compound & symmetry & system & functional & result & measured \\
\hline
TlInS2-III & - & +2% biaxial strain parallel to (11-20) & WC & theoretical minimum direct band gap 1.103 eV & unstrained TlInS2 (layered, C2/c): smallest direct gap = 2.58 eV (10 K, absorption and reflection spectroscopy) \\
ordered In0.25Ga0.75N & P3m1, No. 156 & -1.6% uniaxial strain parallel to [0001] & MACE-MPA-0 (machine-learned potential) & E_strain 2.935 meV per atom; uniaxial stress (tension positive) -4.604 GPa & - \\